First-principles data

* Ga2MnSe4 [I-42m, #121], -2.4% biaxial (001) strain at constant perpendicular cell length: DFT-LDA calculated electronic band gap 0.47 eV [experiment: unstrained Ga2MnSe4 (defective chalcopyrite, I-4): band gap 2.67 eV (single crystal, 0 K, temperature-dependent optical absorption)]
* monoclinic WZnO4, +1.5% strain applied along the [100] axis: DFT-LDA E_strained − E_unstrained 1.185 meV per atom, uniaxial stress (+ tensile, − compressive) 2.382 GPa
* Al3InAs4 [P-43m, #215], +0.75% strain applied along the [001] axis: PET-OMAD-S (machine-learned potential) E_strained − E_unstrained 0.257 meV per atom, uniaxial stress (+ tensile, − compressive) 0.445 GPa
* Mo [Fm-3m, #225]: AM05 average DOS within approximately ±0.2 eV of the Fermi level 1.239 states/eV per atom, mean Fermi speed 5.628 10⁵ m/s, structural energy difference ΔE relative to the bcc phase 444.3 meV per atom
* Al2SbAs [P3m1, #156]: PBE+D3(BJ) directional harmonic mean hole mass ⟨1/m_h*⟩⁻¹ 0.233 mₑ, isotropic shear modulus μ (Hill approximation) 32.50 GPa, aggregate Young's modulus Y (VRH) 82.85 GPa, elastic stiffness constant C11 108.5 GPa, elastic stiffness constant C12 41.72 GPa
* AlBNP [P3m1, #156]: DFT (PBE) directional harmonic mean hole mass ⟨1/m_h*⟩⁻¹ 0.396 mₑ
* In8P3As5 [Pm, #6], ordered, space group Pm, 46% unlike pairs: GFN1-xTB (tight binding) polycrystalline transverse sound velocity 1.832 km/s, Debye characteristic temperature from elastic data 203.6 K
* rutile TiO2: GW (G₀W₀@PBE) calculated smallest direct gap 3.267 eV [experiment: smallest direct gap 3.2 eV (rutile)]
* InScN2 [Cm, #8], -0.75% strain applied along the [010] axis: DFT (PBE) lattice parameter along the a axis 16.87 Å, b lattice parameter 3.253 Å, lattice constant c 5.676 Å, ρ_calc 6.367 g/cm3, mean nearest-neighbour distance 2.272 Å, smallest first-neighbour distance of indium 2.323 Å
* wurtzite BP [P63mc]: GFN1-xTB (tight binding) mean atomic volume 12.0 A^3/atom [experiment: BP (F-43m): volume 11.68 Å³/atom (diffraction)]
* Nb2CaBaO6 [P4/mmm, #123], -0.75% equibiaxial strain in (110): DFT (PBEsol) strain perpendicular to the (110) plane 0.711 %
* cubic SnCaO3: DFT-LDA enthalpy of formation -2.41 eV/atom